First-principles data

Within LDA, orthorhombic perovskite LaYO$_3$ is found to have a computed minimum vertical band gap of 4.452 eV.
Within GW (G₀W₀@PBE), anatase-type SnO2 (space group I41/amd) (-2% uniaxial strain along [110]) is found to have a computed minimum vertical band gap of 3.447 eV. Measurements on unstrained SnO2 (rutile, P42/mnm) find a band gap of 3.7 eV (0 K).
A sheet of Sn2NBr (+1.6% uniaxial strain in its plane, at right angles to a shortest lattice vector, other dimensions held) was studied in HSE06@PBE, where its computed minimum vertical band gap equals 1.229 eV.
Within PBE0, TiSiO$_4$ (space group P321, No. 150) is found to have a computed minimum vertical band gap of 6.183 eV.
ordered In$_{0.5}$Al$_{0.5}$Sb (space group P3m1, No. 156) was studied in HSE06@PBE, where its computed minimum vertical band gap equals 1.077 eV.
Within PBE+D3, trigonal Te (ε$_{biax}$ = +1.6% in the (0001) plane) (remark: doubtful: the gap is so narrow that the bands may be crossed or inverted) is found to have a computed minimum vertical band gap of 0.222 eV. Experimentally, unstrained Te (P3221) has a band gap of 0.33 eV.
NaLaZr2O6 (space group Fm-3m) was studied in PBEsol, where its computed minimum vertical band gap equals 2.857 eV.
Sr2InVO6 (space group Fm-3m) was studied in HSE06, where its computed minimum vertical band gap equals 3.193 eV.
Zr$_2$SnSiO$_8$ (space group I$\bar{4}$m2, No. 119) (ε$_{biax}$ = +1% in the (001) plane) was studied in HSE06@PBE, where its computed minimum vertical band gap equals 5.144 eV.
ordered Mg$_{0.6}$Zn$_{0.4}$O (space group R$\bar{3}$m, No. 166) (P = 8 GPa) was studied in LDA, where its computed minimum vertical band gap equals 2.642 eV.
Within r2SCANh, Zn2SbI (space group P3m1) (on the lattice of Zn2AsI) is found to have a computed minimum vertical band gap of 0.200 eV.
Within PBEsol, NaBiO3 (space group R3c) (started as R3c) is found to have a computed minimum vertical band gap of 0.559 eV.
TaVO$_5$ (space group Pmc2$_1$, No. 26) (at the lattice parameters of TaNbO$_5$) was studied in LDA, where its computed minimum vertical band gap equals 1.877 eV.
Within GW (G₀W₀@PBE), wurtzite SiC (uniaxial strain ε = +0.5% along [0001]) is found to have a computed minimum vertical band gap of 4.936 eV. In the lab, unstrained SiC (3C, F-43m) shows a smallest direct gap of 6.0 eV (298 K).
Within r2SCAN, NbN (space group I4$_1$md, No. 109) is found to have a computed minimum vertical band gap of 0.842 eV.
MgH$_4$O$_2$Cl$_2$ (space group C2/m, No. 12) was studied in GW (G₀W₀@PBE), where its computed minimum vertical band gap equals 8.455 eV.
In$_2$GeSiO$_7$ (space group Cm, No. 8) (at the lattice parameters of Sc$_2$GeSiO$_7$) was studied in revPBE, where its computed minimum vertical band gap equals 3.014 eV.
Within PBE, Ca$_2$H$_2$ClBr (space group P4mm, No. 99) (ε$_{biax}$ = -1% in the (001) plane) is found to have a computed minimum vertical band gap of 3.982 eV.
MgZn$_3$S$_2$Se$_2$ (space group P3m1, No. 156) was studied in HSE06@PBE, where its computed minimum vertical band gap equals 2.852 eV.
Within optB86b-vdW, NaHF$_2$ (space group R$\bar{3}$m, No. 166) is found to have a computed minimum vertical band gap of 7.179 eV.
La$_2$YLuO$_6$ (space group P3m1, No. 156) (uniaxial strain ε = -0.5% along [0001]) was studied in AM05, where its computed minimum vertical band gap equals 4.186 eV.
CO$_2$ (space group C2/c, No. 15) was studied in LDA, where its computed minimum vertical band gap equals 7.288 eV.
Within HSE06, a nanosheet of ordered Cd$_{0.5}$Hg$_{0.5}$I$_2$ is found to have a computed minimum vertical band gap of 2.355 eV.
InPS$_4$ (space group I$\bar{4}$, No. 82) (uniaxial strain ε = -3% along [001]) was studied in r2SCAN, where its computed minimum vertical band gap equals 2.910 eV. In experiments on unstrained InPS4 (I-4), the band gap is 3.44 eV.